Al2InSc2N5 [R-3m, no. 166], at 4 gigapascals / r²SCAN / volume 10.2 A^3/atom
YBiO2Se [Cmcm] / PBEsol / harmonic mean of the directional hole effective masses 0.574 m_e / shear modulus (VRH average) 34.80 GPa / Hill Young's modulus EH 91.85 GPa / highest Gamma-point phonon wavenumber of the calculated cell 551.5 cm⁻¹ / mixing energy relative to Bi2O2Se and Y2O2Se in the I4/mmm structure 16.34 meV per atom / Poisson's ratio from the Hill-averaged bulk and shear moduli 0.320
chalcopyrite CuInS2 [I-42d], +3% biaxial strain in the (001) plane, other dimensions held / PET-MAD-S 1.6 (machine-learned potential) / energy relative to the unstrained structure 16.12 meV per atom / mean in-plane stress σ∥ (positive = tensile) 3.806 GPa
HfTiNbN3 [I4mm], at 1.5 GPa / SevenNet-0 (machine-learned potential) / lowest Γ-point phonon frequency excluding acoustic modes (imaginary reported as negative) 85.72 cm⁻¹
ZnGaAlS2O2 [C2], -2% biaxial strain in the (001) plane / PBEsol / volume 15.8 A^3/atom
SnCoMg2 [P63/mmc, no. 194], uniaxial strain ε = -1% along [11-20] / r²SCAN (remark: without LO-TO splitting) / highest phonon wavenumber at q = 0 (without LO–TO splitting) 293 cm⁻¹
rubidium tellurite [P321, no. 150], (0001) biaxial strain, ε = +0.75% / r2SCAN-L / volume 22.9 A^3/atom; vs experimental value: unstrained Rb2TeO3 (C2/m): volume = 22.73 Å³/atom (diffraction)
IST [Immm, no. 71], at 0.5 gigapascals / PBEsol / volume 28.2 A^3/atom